Simulation summary

TiAs4 in Cmmm
functional: rVV10
E_form: -0.15 eV per atom

La2CoGa10 in I4/mmm
functional: MACE-MPA-0 (machine-learned potential)
mean atomic volume: 19.5 Å^3/atom

Lu3BiO6 in R-3
functional: mBJ
calculated band-gap energy: 3.74 eV

In4AlN3As2 in Cm, [010] axis strained uniaxially by +1%
functional: hybrid DFT (HSE06)
mean atomic volume: 18.4 Å^3/atom

NiNbGe2 in P4/nmm, non-spin-polarized
functional: DFT (LDA)
mean atomic volume: 14.4 Å^3/atom

CoPtCu5 in R3m, ε_biax = +1.2% in the (0001) plane
functional: DFT (r2SCAN)
net spin moment: 0.26 μB per atom

TaRhCu4 in F-43m
functional: DFT (r2SCAN)
mean density of states in a window of roughly ±0.2 eV centred on E_F: 0.279 states/eV per atom

LiSbO3 in R-3c
functional: hybrid DFT (HSE06)
average electron effective mass: 0.47 mₑ

LuZrSi2 in Amm2
functional: DFT (PBEsol)
shear sound speed (polycrystalline): 3.339 km s⁻¹
Debye temperature from elastic constants: 418.9 K

WTi2S2Se4 in P3m1, -2% biaxial strain in the (0001) plane
functional: GFN1-xTB (tight binding)
remark: doubtful: it relaxed to a cell whose proportions differ from the given one's by over 8%
mean atomic volume: 17.9 Å^3/atom

As2S3O2 in C2/c
functional: TASK
remark: doubtful
mean density of states in a window of roughly ±0.4 eV centred on E_F: 0.204 states/eV per atom

Ta8Pt in I4/mmm
functional: r2SCAN+D3(BJ)-ATM
mean atomic volume: 17.5 Å^3/atom

GdNiSi in I41md
functional: SevenNet-0 (machine-learned potential)
G_H: 26.69 GPa
E_Hill: 73.38 GPa
C11: 119.1 GPa
C12: 76.90 GPa
C13: 88.74 GPa
C33: 140.7 GPa

SrSc2FeO6 in R-3
functional: DFT (r2SCAN)
mean atomic volume: 12.5 Å^3/atom

Hf6ZrTiN2 in P4/mmm, P4/mmm site ordering, fraction of unlike pairs = 33%
functional: SG4
remark: doubtful: it includes the strain energy of another functional's geometry
energy per atom referenced to the Fm-3m atomic arrangement: -7.817 meV per atom

NbIrGe in P-42m
functional: PET-OMat-S (machine-learned potential)
mean atomic volume: 18.7 Å^3/atom
experimental value: NbIrGe (Pnma): volume 15.52 Å³/atom (diffraction)

BaMg2LaFe in Imma, Imma order
functional: PET-OMat-S (machine-learned potential)
E_form: 0.14 eV per atom

Sr4RhAg3 in R-3m
functional: WC
calculated band-gap energy: 0.00 eV

WRu3CoSi5 in P4mm, ε_biax = -2.4% in the (001) plane
functional: DFT (r2SCAN)
lattice parameter along the a axis: 2.841 Å
lattice parameter c: 14.82 Å
calculated density: 9.528 g cm⁻³
average nearest-neighbor distance: 2.476 Å
shortest Ru nearest-neighbour distance: 2.495 Å
maximum first-shell bond length around ruthenium: 3.139 Å

Pd2TeSe6 in P-31m
functional: hybrid DFT (HSE06)
G_H: 19.51 GPa
E_Hill: 51.05 GPa
C11: 118.0 GPa
C12: 45.85 GPa
C13: 41.28 GPa
C33: 32.72 GPa

C10H18Br2N4S2Sn in P-1, at 1.5 GPa
functional: HSE06+D3(BJ)
calculated smallest direct gap: 4.580 eV

Sc2Te2S in R-3m
functional: r2SCAN+D3(BJ)
E_form: -1.64 eV per atom

Bi2Se3 in P31c, ε_biax = -1% in the (10-10) plane
functional: PBEsol+D3(BJ)
calculated band-gap energy: 0.57 eV
experimental value: unstrained Bi2Se3 (tetradymite, R-3m): band gap 0.27 eV (298 K)

NiHf in P31m
functional: WC
mean density of states in a window of roughly ±0.4 eV centred on E_F: 0.908 states/eV per atom